Calculated properties

* cubic Ga in Pm-3n: PBEsol volume 18.1 A^3/atom; vs experiment: Ga (Cmcm): volume = 18.68 Å³/atom (257 K, diffraction)